First-principles data

In the lab, WSe2 (1H monolayer, P63/mmc) shows a hole mass of 0.4 m_e (monolayer, doped, scanning SET compressibility).
Task: estimate the rev-vdW-DF2 result for 2H-tungsten diselenide (+0.75% isotropic strain within the (0001) plane).
Answer: hole effective mass (harmonic mean over directions) 0.857 m₀, strain energy per atom 1.521 meV per atom and mean in-plane stress (negative in compression) 1.633 GPa

Task: estimate the DFT-PBEsol result for In₂GeSiO₇ (Cm) (remark: doubtful).
Answer: hole effective mass (harmonic mean over directions) 2.343 m₀

Task: estimate the DFT (r2SCAN) result for NbTaO₅ (Pmc2₁) (remark: doubtful).
Answer: hole effective mass (harmonic mean over directions) 4.459 m₀

Task: estimate the DFT (r2SCAN) result for Hf₃Na₂Cl₈ (R3m) (in the Na₂Ti₃Cl₈ lattice).
Answer: hole effective mass (harmonic mean over directions) 1.715 m₀

Task: estimate the DFT-PBEsol result for Ag₃Na₃O₂I₂ (P4̄m2) (+2% equibiaxial strain in (001), other strain components zero) (remark: doubtful).
Answer: hole effective mass (harmonic mean over directions) 1.282 m₀

Task: estimate the DFT-PBEsol result for CdLi₃Na₃Br₈ (C2/m) (-1.5% isotropic strain within the (100) plane) (remark: doubtful).
Answer: hole effective mass (harmonic mean over directions) 1.506 m₀

Q: What does LDA (VWN) give for Ca3O2Se (P-3m1)?
A: The hole effective mass (harmonic mean over directions) is 0.523 m₀.

Task: estimate the GLLB-SC result for NbY₃O₇ (Cmmm) (at 20 GPa).
Answer: hole effective mass (harmonic mean over directions) 1.786 m₀

Task: estimate the rev-vdW-DF2 result for PbSnO₂ (Cmc2₁).
Answer: hole effective mass (harmonic mean over directions) 1.389 m₀

Q: What does DFT (LDA) give for ordered Mg₀.₅Zn₀.₅O (Pm) (-0.75% isotropic strain within the (001) plane)?
A: The hole effective mass (harmonic mean over directions) is 1.043 m₀.

Q: What does AM05 give for ordered InP₀.₇₅As₀.₂₅ (Cm)?
A: The hole effective mass (harmonic mean over directions) is 0.071 m₀.

Q: What does DFT (LDA) give for Zn7S6Se (R3m)?
A: The hole effective mass (harmonic mean over directions) is 0.394 m₀.

Task: estimate the PBEsol+D3 result for InSbSe₃ (R3m).
Answer: hole effective mass (harmonic mean over directions) 0.275 m₀

Q: What does mBJ give for Zr₃GeO₈ (Pmmm)?
A: The hole effective mass (harmonic mean over directions) is 2.677 m₀.

Task: estimate the mBJ result for InAlSb2 (P-4m2) (-1% uniaxial strain along [100]).
Answer: hole effective mass (harmonic mean over directions) 0.164 m₀

Q: What does DFT-PBEsol give for PbZnSSe (P3m1)?
A: The hole effective mass (harmonic mean over directions) is 0.625 m₀.

Q: What does DFT (r2SCAN) give for HfAl₂BaO₆ (P4/mmm) (at 2.5 GPa) (remark: doubtful)?
A: The hole effective mass (harmonic mean over directions) is 2.158 m₀.

Q: What does DFT-PBEsol give for Zn4PTe2Br (Pmm2)?
A: The hole effective mass (harmonic mean over directions) is 0.357 m₀.

Task: estimate the rVV10 result for ordered W₀.₂₅Mo₀.₇₅Te₂ (Imm2).
Answer: hole effective mass (harmonic mean over directions) 1.440 m₀, polycrystalline shear modulus in the Voigt-Reuss-Hill approximation 26.98 GPa, modulus of elasticity (Hill average) 66.10 GPa and Poisson's ratio (Hill) 0.225

Q: What does DFT-PBE give for ordered In₀.₅Al₀.₅P₀.₇₅Sb₀.₂₅ (Cmm2)?
A: The hole effective mass (harmonic mean over directions) is 0.150 m₀.

Q: What does PBE+U give for Sr3SnTi2O9 (P4/mmm) (remark: doubtful)?
A: The hole effective mass (harmonic mean over directions) is 1.176 m₀.

Q: What does LAK give for GeZrTi₂O₈ (Imm2) (in the HfZrTi₂O₈ lattice)?
A: The hole effective mass (harmonic mean over directions) is 2.194 m₀.

Q: What does DFT (r2SCAN) give for Pb2ZrHfO6 (P4mm)?
A: The hole effective mass (harmonic mean over directions) is 0.580 m₀.

Q: What does DFT-PBE give for ordered Ge₀.₅Si₂.₅N₄ (Pm) (+3% [010] uniaxial strain, lateral dimensions fixed)?
A: The hole effective mass (harmonic mean over directions) is 1.052 m₀ and the tension-positive uniaxial stress is 13.72 GPa.